monoclinic SnSi3O8 in C2 by HSE06@PBE → computed energy gap 5.43 eV
trigonal CdZn5S4Se2 in P3m1 by WC → computed energy gap 1.13 eV
trigonal Sc2GaN3 in P-3m1, +1.2% biaxial strain in the (0001) plane by PBEsol0 → computed energy gap 2.52 eV
orthorhombic sodium metasilicate in Cmc21, -1% biaxial strain in the (010) plane by DFT (PBEsol) → computed energy gap 3.94 eV
zinc blende SiSn by DFT (PBE) → computed energy gap 0.39 eV
Ba2ZrPbO6 in P4/mmm, +3% uniaxial strain along [001], other dimensions held by DFT (PBE) → computed energy gap 0.25 eV
trigonal HfSSe in P3m1 by PBE0 → computed energy gap 2.01 eV
trigonal PtSi2C2Sn in P3m1 by PW91+SOC → computed energy gap 0.00 eV
α-cristobalite silica, +2% uniaxial strain along [001], other dimensions held by HSE06@PBE → computed energy gap 7.39 eV; vs lab value: unstrained SiO2 (quartz, P3121): band gap 9.0 eV (approximate)
tetragonal Pb3GeO5 in I4/mcm by WC → computed energy gap 1.63 eV
tetragonal Pb2RuNbO6 in I4/m by RPBE → computed energy gap 0.00 eV
orthorhombic RbLiTa2O6 in Amm2, -3% biaxial strain in the (001) plane by HSE06@PBE → computed energy gap 4.40 eV
trigonal HfZrS4 in P-3m1 by HSE06 hybrid DFT → computed energy gap 1.68 eV
fluorite CdF2 in Fm-3m, on the lattice of CaF2 by GW (G₀W₀@PBE) → computed energy gap 5.09 eV; vs lab value: unstrained CdF2 (Fm-3m): band gap 8.0 eV (approximate value)
Al3SbAs2 in P3m1 by GW (G₀W₀@PBE) → computed energy gap 1.17 eV
trigonal Mo2Se3Te in P3m1, +0.75% uniaxial strain along [0001] by GW (G₀W₀@PBE) → computed energy gap 0.99 eV; vs lab value: Mo2Se3Te (alloy, P63/mmc): optical gap 1.42 eV (1 layer, photoluminescence peak)
trigonal TaReSe3Te in P3m1 by rVV10 → computed energy gap 0.00 eV
NbWSe3S, two-dimensional structure, +3.2% biaxial strain in its plane by GFN1-xTB (tight binding) → computed energy gap 0.00 eV
cubic potassium cadmium fluoride in Pm-3m by GW (G₀W₀@PBE) → computed energy gap 6.18 eV
rhombohedral GaAlO3 in R-3, at 12 GPa by DFT (PBE) → computed energy gap 4.32 eV; vs lab value: GaAlO3 (alloy, R-3c): band gap 6.45 eV (film, XPS energy-loss onset)
tetragonal BaLaGaO4 in I4mm, -3% uniaxial strain along [001] by HSE06@PBE → computed energy gap 4.93 eV
trigonal ScInGaN3 in P3m1, -2.4% biaxial strain in the (10-10) plane by HSE06 hybrid DFT → computed energy gap 2.96 eV
TaMoSe4, sheet by DFT-LDA → computed energy gap 0.00 eV
orthorhombic BaSrZrTiO6 in Pmmm by DFT (PBEsol) → computed energy gap 2.26 eV